{"compound": "InScYN3", "space_group": "#129", "method": "GGA-PBEsol", "cell volume per atom [A^3/atom]": 13}
{"compound": "PtI3", "space_group": "#150", "method": "HSE06 hybrid DFT", "remark": "doubtful: it includes the strain energy of another functional's geometry", "heat of formation [eV atom⁻¹]": -0.1, "expt.": "Pt2I6 (phase not stated): formation enthalpy = -168 kJ/mol, or -0.218 eV/atom"}
{"compound": "ZrScBa2O6", "space_group": "#225", "system": "substitutional Ti on the Zr site, 1 out of 4", "method": "MS0", "cell spin magnetic moment [Bohr magnetons]": 0.000, "largest on-site spin moment [Bohr magnetons]": 0.000}
{"compound": "Co2MoTi3", "space_group": "#123", "method": "GGA-PBEsol", "bulk modulus K [GPa]": 189}
{"compound": "MoP(110)", "space_group": "#109", "system": "4.5 Å thick film", "method": "GGA-PBEsol", "specific surface energy [J/m2]": 2.3}
{"compound": "L12 Rh3Ta", "space_group": "#221", "method": "PBEsol+D3(BJ)", "cell volume per atom [A^3/atom]": 14, "expt.": "volume = 14.38 Å³/atom (diffraction)"}
{"compound": "Hf6PdAs2", "space_group": "P31m", "system": "Zr substituting for Hf (4-fold site), 1 in 18", "method": "rev-vdW-DF2", "remark": "doubtful: it includes the strain energy of another functional's geometry", "ΔE_sub [eV]": 0.0}
{"compound": "Al4Pt2Co", "space_group": "#10", "method": "PET-OMat-S (machine-learned potential)", "heat of formation [eV atom⁻¹]": -0.8}
{"compound": "Cu2Pd3Mg", "system": "(10-10)-oriented film, approximately 7 Å thick, {211} in cubic notation, with nickel replacing the outermost copper", "method": "GGA-PBEsol", "electronic DOS in a window of about ±0.2 eV centered on the Fermi energy [states/eV per atom]": 1.028, "largest on-site spin moment [Bohr magnetons]": 0.508}
{"compound": "RuB", "space_group": "#187", "system": "substitutional Sb on the Ru site, 1 out of 18", "method": "r2SCAN meta-GGA", "ΔE_sub [eV]": 5.1}
{"compound": "PdPtS4", "space_group": "Fdd2", "method": "r2SCAN meta-GGA", "remark": "doubtful: the cell and its end members may not have kept one structure", "mixing enthalpy with respect to Pnnm PtS2 and Pnnm PdS2 [meV/atom]": 28.11}
{"compound": "ordered Hf0.5Ti0.5Ni4", "space_group": "#83", "method": "SevenNet-l3i5 (machine-learned potential)", "bulk modulus K [GPa]": 195}
{"compound": "NiBaO2(100)", "space_group": "#63", "system": "11.3 Å thick film", "method": "PBEsol+U", "remark": "doubtful: it includes the strain energy of another functional's geometry", "specific surface energy [J/m2]": 1.4}
{"compound": "Ir2CaSiGe", "space_group": "#107", "method": "r2SCAN meta-GGA", "electronic DOS in a window of about ±0.2 eV centered on the Fermi energy [states/eV per atom]": 0.254}
{"compound": "LaInPo2", "space_group": "Amm2", "system": "(010) surface, 8.9 Å film", "method": "HSE06 hybrid DFT", "mean NN distance [Å]": 3.083, "film thickness t from the outermost nuclear positions [Å]": 7.449, "min. internuclear distance [Å]": 2.917}
{"compound": "Sn3Ge4C(11-20)", "space_group": "#156", "system": "8.1 Å thick film", "method": "WC", "vacuum work function [eV]": 4.5}
{"compound": "CaIrO3-type MgGeO3", "system": "substitutional Zn on the Mg site, 1 out of 6", "method": "HSE06 hybrid DFT", "a-axis length [Å]": 2.805, "unit cell dimension b [Å]": 9.354, "lattice constant c [Å]": 6.941, "doped-site bond distance d_avg, averaged over the 8 nearest neighbours [Å]": 2.254, "volumetric strain based on volume per atom [%]": 0.424}
{"compound": "ordered CdS0.2Te0.8", "space_group": "#8", "system": "substitutional Se on the Te site (site 2 of 4), 1 out of 12", "method": "r2SCAN meta-GGA", "ΔE_sub [eV]": -0.4}
{"compound": "CsRb2Ag3Bi2", "space_group": "R-3m", "system": "neutral H interstitial, 32-atom cell", "method": "HSE06 hybrid DFT", "calculated widest DOS gap near the Fermi level EF [eV]": 0.809, "calculated energy gap between occupied and unoccupied states [eV]": 0.000}
{"compound": "MnB3", "space_group": "#12", "method": "GGA-PBEsol", "magnetic moment [μB/atom]": 0.2}
{"compound": "Hf6CN5(010)", "space_group": "#65", "system": "13.6 Å thick film", "method": "r2SCAN meta-GGA", "mean NN distance [Å]": 2.221, "film thickness t from the outermost nuclear positions [Å]": 11.51, "min. internuclear distance [Å]": 2.113}
{"compound": "BiInS2", "system": "(100)-oriented film, slab thickness of about 12 Å, indexed in the ordered cell, S atoms nearest the surface replaced with Se", "method": "HSE06 hybrid DFT", "electronic DOS in a window of about ±0.2 eV centered on the Fermi energy [states/eV per atom]": 0.085}
{"compound": "AuLaAs", "space_group": "#156", "system": "neutral interstitial C atom, 27-atom supercell, elemental reference states", "method": "r2SCAN meta-GGA", "defect formation enthalpy ΔHf [eV]": 2.2}
{"compound": "Si5C", "space_group": "#115", "system": "neutral Si vacancy (site 2 of 6), 48 atoms per supercell", "method": "GGA-PBEsol", "remark": "doubtful", "electronic DOS in a window of about ±0.4 eV centered on the Fermi energy [states/eV per atom]": 0.151}